First-principles data

Yb2O3 (Ia-3) / r2SCAN meta-GGA / incompressibility 156 GPa; vs experiment: bulk modulus 155 GPa (polycrystal, compiled measured moduli)
MgIn5Se8 (F-43m) / r2SCAN+rVV10 / incompressibility 58 GPa
Ti6GaAl (P-6m2) / r2SCAN meta-GGA / incompressibility 117 GPa
CaNi2P2 (I4/mmm) / r2SCAN meta-GGA / incompressibility 125 GPa
Sc4SnTe3 (I4/mmm) / r2SCAN+rVV10 / incompressibility 68 GPa
BaSr2CaTe4 (P2/m) / r2SCAN+rVV10 / incompressibility 36 GPa
ZrTiCu2Si4 (P4mm) / r2SCAN meta-GGA / incompressibility 139 GPa
LaMg2InGa (I4mm) / r2SCAN meta-GGA / incompressibility 55 GPa